DFT results

We ran optPBE-vdW on LaRhSi in P4/nmm and found that its density of states within about 0.2 eV of the Fermi level is 0.956 states/eV per atom.

We ran HSE06 hybrid DFT on Fe2Co in I4/mmm and found that its density of states within about 0.2 eV of the Fermi level is 0.259 states/eV per atom, its spin polarisation near the Fermi level is -11.86 % and its largest spin moment on one atom is 3.204 μB.

When La2CoSn in R3m is calculated with r2SCAN meta-GGA, the formation energy is -0.26 eV/atom.

We ran MACE-MPA-0 (machine-learned potential) on ZrSi2-type hafnium disilicide (pressurized to 16 GPa) and found that its volume is 14.8 Å³/atom. In experiments on HfSi2 (Cmcm) at ambient pressure, the volume is 16.23 Å³/atom (diffraction).

When ordered Hg0.25Zn0.75Te in P-43m is calculated with DFT-LDA, the volume is 28.9 Å³/atom.

We ran r2SCAN+D3(BJ) on BaSc2HfO6 in R3 (remark: doubtful) and found that its hole mass (harmonic mean over directions) is 3.167 m_e.

When TaWCo6 in P4/mmm is calculated with r2SCAN+rVV10, the formation energy is 0.02 eV/atom.

We ran r2SCAN meta-GGA on two-layer pseudowollastonite (calcium metasilicate) (+1.2% uniaxial strain parallel to [001]) and found that its longest distance from Ca to its first shell of neighbours is 2.642 Å and its mean transverse strain is -0.440 %.

We ran MACE-MPA-0 (machine-learned potential) on Hf3Pd2Zn in P4mm and found that its volume is 18.3 Å³/atom.

When BeZn5Te6 in P3m1 is calculated with DFT (PBEsol), the lowest optical phonon at the zone centre (negative if imaginary) is 27.31 cm⁻¹, the mean electronic relative permittivity is 8.642 and the long-wavelength refractive index (mean over directions) is 2.940.

When Ba2NiCu in R3m (on the lattice of Ba2PtCu) is calculated with r2SCAN meta-GGA, the resistivity times mean free path, ρλ (in the basal plane) is 17.56 10⁻¹⁶ Ω m² and the resistivity times mean free path, ρλ (along c) is 22.64 10⁻¹⁶ Ω m².

We ran DFT (PBEsol) on La4Sc2O9 in P3m1 (remark: doubtful: the cell is unstable against strain in DFT) and found that its elastic constant C11 is 187.1 GPa, its elastic constant C12 is 159.5 GPa, its elastic constant C13 is 88.78 GPa, its elastic constant C33 is 148.1 GPa and its elastic constant C44 is 59.60 GPa.